crystal & symmetry & system & method & calculated E$_g$^dir [eV] & lab value \\
\hline
Ga$_2$Ge$_2$O$_7$ & No. 12 & (010) surface plane, film thickness 4.3 Å & hybrid DFT (HSE06) & 3.781 & - \\
Cd$_5$S$_2$Se$_3$ & No. 119 & (100) surface plane, film thickness 8.5 Å & HSEsol & 2.250 & - \\
SnPb$_2$S$_3$ & No. 71 & (001) surface plane, film thickness 12.4 Å & hybrid DFT (HSE06) & 1.440 & - \\
MoNaKO$_2$F$_4$ & No. 129 & - & hybrid DFT (HSE06) & 3.432 & - \\
AgBaSF & No. 129 & (100) surface plane, film thickness 8.4 Å & hybrid DFT (HSE06) & 2.391 & - \\
ThOI$_2$ & No. 160 & 2D form, 1 layer thick & DFT (LDA) & 1.489 & - \\
Cs$_4$TeHI & No. 107 & (100) surface plane, film thickness 14.1 Å & DFT (r2SCAN) & 1.567 & - \\
HgNa$_2$K$_2$As$_2$ & No. 166 & - & HISS & 1.496 & - \\
Y$_2$Ba$_2$O$_5$ & No. 12 & (010) surface plane, film thickness 6.4 Å & hybrid DFT (HSE06) & 3.223 & - \\
ReSTe & No. 2 & 2D form, 3-layer slab & TASK & 1.150 & - \\
AgAt (silver astatide) & No. 216 & (110) surface plane, film thickness 7.0 Å & WC & 1.445 & - \\
Cd$_3$PbS$_4$ & No. 8 & (010) surface plane, film thickness 8.4 Å & HISS+SOC & 2.651 & - \\
BiPbCsCl$_6$ & No. 149 & (11$\bar{2}$0) surface plane, film thickness 7.3 Å & hybrid DFT (HSE06) & 4.685 & - \\
Ca2ZrO4 & Pbam & (100) surface, 11.4 Å film & hybrid DFT (HSE06) & 3.845 & - \\
ScO2 & C2/m & - & DFT (r2SCAN) & 4.079 & - \\
Sr$_3$As$_2$ (strontium arsenide) & No. 164 & (0001) surface plane, film thickness 6.7 Å & WC & 1.740 & - \\
Zr2TiGeO8 & Imm2 & (100) surface, 9.9 Å film & DFT (LDA) & 1.556 & - \\
Sn$_3$K$_2$Te$_5$ & No. 12 & (010) surface plane, film thickness 9.0 Å & DFT-PBEsol & 0.243 & - \\
NaICl2 & P63/mmc & (10-10) surface, 15.2 Å film & HSEsol & 2.479 & - \\
ZnHgS$_2$ & No. 33 & (010) surface plane, film thickness 11.9 Å & HISS & 2.751 & - \\
Al$_5$NP$_3$As & No. 44 & (010) surface plane, film thickness 3.8 Å & HSE12 & 2.551 & - \\
BiMgBaF & No. 129 & (100) surface plane, film thickness 9.3 Å & HISS+SOC & 1.115 & bulk BiMgBaF (LaOAgS-type (1111) tetragonal, P4/nmm): band gap = 0.9 eV (powder, diffuse reflectance) \\
BaTiO$_3$ (BTO) & No. 15 & - & HISS & 6.675 & BaTiO3 (tetragonal, P4mm): smallest direct gap = 3.13 eV (single crystal, 298 K, from k^2 extrapolation, optical absorption edge) \\
SnSiGe$_2$ & No. 164 & (10$\bar{1}$0) surface plane, H-capped slab of thickness 7.1 Å & DFT-PBEsol & 0.619 & - \\
Bi$_2$CdK$_4$ & No. 166 & (11$\bar{2}$0) surface plane, film thickness 6.1 Å & hybrid DFT (HSE06) & 0.992 & - \\
Ga2SSeTe & Cc & (010) surface, 10.3 Å film & sX-LDA & 1.436 & - \\
3R-Lu$_2$CCl$_2$ & - & 2D form, 1 layer thick & PBEsol+D3(BJ) & 0.991 & - \\
Li4ZnN2 & R-3m & (11-20) surface, 5.4 Å film & hybrid DFT (HSE06) & 2.003 & - \\
monoclinic AlGaIn2S6 & C2/c & - & HSE03 & 2.117 & - \\
monoclinic Ag2ThBa2Se5 & C2/m, monoclinic & - & HSE03 & 1.922 & - \\
Zn$_4$HgS$_2$Te$_3$ & No. 8 & - & vdW-DF3-opt1 & 0.252 & - \\
AgBi2Se3Cl & P21/m & (010) surface, 10.2 Å film & HISS & 1.994 & - \\